Simulation summary

| formula | space group | case | measured | theory | remark | result |
|---|---|---|---|---|---|---|
| Pt7Ag | Fm-3m | - | - | DFT (r2SCAN) | without LO-TO splitting | top optical phonon 212 cm⁻¹ |
| tetragonal AlIn2Ca3 | #123 | - | - | DFT (r2SCAN) | - | volume 27 Å³ per atom |
| orthorhombic AlAuLa | #44 | - | - | vdW-DF3-opt1 | - | calculated band gap 0.0 eV |
| trigonal Sn2HfSc3C2 | #156 | - | - | SevenNet-l3i5 (machine-learned potential) | - | lowest optical phonon at the zone centre (negative if imaginary) 57.66 cm⁻¹ |
| half-Heusler IrTiAs | - | (001) in-plane biaxial strain of +0.5% | - | vdW-DF-C09 | - | volume 17 Å³ per atom |
| Sc2HfCu2 | P-3m1 | - | - | hybrid DFT (HSE06) | - | energy of formation 0.0 eV per atom |
| orthorhombic Zn2Pd3Cd2Mg | #71 | - | - | PET-MAD-S 1.6 (machine-learned potential) | - | volume 16 Å³ per atom |
| ScHgGaAl | Pmmm | - | - | AM05 | - | volume 18 Å³ per atom |
| tetragonal W5AlTa4 | #123 | (001) in-plane biaxial strain of -1% | - | DFT-PBEsol | - | density of states within about 0.2 eV of the Fermi level 0.751 states/eV per atom; energy relative to the unstrained cell 3.919 meV/atom; mean in-plane stress, positive in tension -3.712 GPa |
| orthorhombic CuSiO3 | #51 | -3% [010] uniaxial strain | unstrained CuSiO3 (R-3): volume = 15.50 Å³/atom (diffraction) | r²SCAN+D3(BJ) | not the ground state | volume 11 Å³ per atom |
| trigonal Zn3Cd2 | #164 | - | - | hybrid DFT (HSE06) | - | energy of formation 0.1 eV per atom |
| tetragonal VZr2Si2 | #127 | - | - | DFT-PBEsol | - | volume 17 Å³ per atom |